intermetallic V2MoCo (space group Fm-3m), Ti substitutional on vanadium, site fraction 1/16; PBEsol; cell parameter a: 5.892 Å; mean distance between the dopant and its 8 nearest neighbours: 2.572 Å; change in average atomic volume: 0.470 %
AuZnGe (gold zinc germanide) (space group F-43m); r²SCAN; cell parameter a: 6.076 Å; mass per unit volume: 9.919 g/cm3; ⟨d_NN⟩: 2.631 Å; min. internuclear distance: 2.631 Å
Ba2CaAu (space group R3m), Rb substituting for Ba (12-fold site), 7.14% Rb; r²SCAN; cell parameter a: 4.538 Å; length of lattice vector c: 32.60 Å; mean distance between the dopant and its 12 nearest neighbours: 4.605 Å; change in average atomic volume: 1.143 %
Sn3TiS6Se2 (space group C2), I substitutional on Se, site fraction 1/4; r²SCAN; cell parameter a: 12.78 Å; cell length b: 7.417 Å; length of lattice vector c: 7.488 Å; mean distance between the dopant and its 3 nearest neighbours: 3.025 Å; change in average atomic volume: 2.259 %
intermetallic Pt5Al3 (space group Pbam); r²SCAN; cell parameter a: 5.426 Å; cell length b: 10.79 Å; length of lattice vector c: 3.970 Å [observed: a = 5.417, b = 10.704, c = 3.956 Å (Ge3Rh5 type, powder XRD with LaB6 standard, on the paper's own axes)]
ZnAg2AsS4 (space group I-4); r²SCAN; cell parameter a: 5.775 Å; length of lattice vector c: 10.65 Å; mass per unit volume: 4.529 g/cm3; ⟨d_NN⟩: 2.390 Å; average distance d_avg from S to the 4 nearest atoms: 2.441 Å
intermetallic Ti2Sn (space group P6_3/mmc); PBEsol; cell parameter a: 4.692 Å; length of lattice vector c: 5.568 Å [observed: a = 4.65 Å (hP6)]
TaSi2 (space group P3212), Mn substituting for Ta, 1 in 9; r²SCAN; cell parameter a: 4.730 Å; length of lattice vector c: 6.533 Å; mean distance between the dopant and its 10 nearest neighbours: 2.622 Å; change in average atomic volume: -2.141 %
Pd13B2 (palladium boride) (space group P-1), Cd substitutional on Pd (site 6 of 7), site fraction 1/26; r²SCAN; cell parameter a: 4.910 Å; cell length b: 6.297 Å; length of lattice vector c: 7.651 Å; avg. dopant–NN distance: 2.433 Å; change in average atomic volume: 1.080 %
LiNbO3 (lithium niobate) (space group Pm); r²SCAN; cell parameter a: 3.898 Å; cell length b: 3.898 Å; length of lattice vector c: 4.121 Å
P2WO8, N substitutional on P in a sheet, site fraction 1/6; r²SCAN; cell parameter a: 5.100 Å; out-of-plane distance between the outermost atoms: 6.454 Å; mean distance between the dopant and its 4 nearest neighbours: 1.399 Å; relative variation of the area per atom: -1.414 %
Ca2MgRuO6 (calcium magnesium ruthenium oxide) (space group C2/m), Li substitutional on Mg, site fraction 1/4; r²SCAN; cell parameter a: 9.349 Å; cell length b: 5.428 Å; length of lattice vector c: 5.475 Å; mean distance between the dopant and its 6 nearest neighbours: 2.058 Å; change in average atomic volume: -0.439 %